Simulation summary

Al2N5Sc3 (C2/m, no. 12) was studied in MACE-MPA-0 (machine-learned potential), where its bulk modulus equals 216 GPa.

C4Nb2TaTi (P4mm, no. 99) was studied in DFT (r2SCAN), where its calculated band gap equals 0.0 eV.

A thin (110)-oriented layer of indium monoantimonide (InSb) (around 9 angstroms thick, outermost antimony swapped out for arsenic) was studied in r2SCAN+rVV10, where its calculated band gap equals 0.9 eV.

The neutral scandium self-interstitial in InO3Sc (P63/mmc, no. 194) (30-atom supercell) was studied in DFT (PBE) (remark: doubtful), where its net spin moment of the cell equals 0.450 μB and its largest spin moment on one atom equals 0.046 μB.

A (100)-oriented surface of LaRuSi3 (I4mm, no. 107) (slab thickness = 4.3 Å) was studied in DFT (PBE), where its surface energy equals 1.3 J/m2.

Within MACE-MPA-0 (machine-learned potential), germanium incorporated on the aluminum sublattice (next to 1 As and 3 P) in Al2AsP (R3m, no. 160) (1/14 substitution) is found to have a substitution energy of 1.4 eV.

Within DFT (PBE), La substituting for Ba in KBa4Sb3O (Fmmm) (1 in 16) is found to have a calculated widest gap near the Fermi level of 0.705 eV and a calculated gap between filled and empty levels of 0.000 eV.

Within DFT-LDA, the (0001) surface of layered hexagonal AlN (P63/mmc) (10.4 Å film) is found to have a calculated smallest direct gap of 3.475 eV. When AlN (F-43m) is measured, the smallest direct gap is 5.93 eV (film, spectroscopic ellipsometry).

AlGaInP3 (P3m1, no. 156) was studied in DFT (PBEsol), where its lattice constant a equals 3.952 Å, its lattice constant c equals 9.722 Å, its density equals 3.844 g/cm³, its mean distance to the nearest neighbour equals 2.386 Å and its shortest distance between two atoms equals 2.352 Å.

Sn2GeSi (Pmm2) was studied in DFT (PBEsol), where its bulk modulus equals 56 GPa.

Within DFT (r2SCAN), indium monoarsenide (InAs) is found to have an elastic constant C11 of 81.08 GPa, an elastic constant C12 of 43.86 GPa and an elastic constant C44 of 37.12 GPa. As measured, it has a C11 of 83.4 GPa (single crystal, 293 K, ultrasonic), a C12 of 45.3 GPa (cubic ZnS structure) and a C44 of 39.5 GPa (cubic, single crystal, 298 K).

A (11-20)-oriented surface of CdSSeZn (P3m1, no. 156) (slab thickness = 6.1 Å) was studied in DFT (PBEsol), where its mean distance to the nearest neighbour equals 2.358 Å, its distance between the film's outermost nuclei equals 4.367 Å and its shortest distance between two atoms equals 2.241 Å.

Within DFT (PBE), nickel incorporated on the cobalt sublattice in CoFe7 (Im-3m, no. 229) (1/4 substitution) is found to have a substitution energy of 0.2 eV.

Within DFT (PBEsol), C2MoTa (Imm2, no. 44) is found to have a transverse speed of sound in a polycrystal of 4.099 km/s and an elastic Debye temperature of 614.4 K.

tetragonal tungsten silicide (I4/mmm, no. 139) was studied in DFT (PBE), where its lattice constant a equals 3.232 Å, its lattice constant c equals 7.876 Å, its density equals 9.691 g/cm³, its mean distance to the nearest neighbour equals 2.615 Å and its shortest distance between two atoms equals 2.607 Å. In the lab, it shows a = 3.212, c = 7.88 Å (tetragonal) and a density of 9.88 g/cm³ (tetragonal MoSi2 type).

Within DFT (r2SCAN), a neutral Sn vacancy in Si2GeSn (P-6m2) (32-atom cell, from the pure elements) (remark: doubtful: it includes the strain energy of another functional's geometry) is found to have a formation energy of 2.0 eV.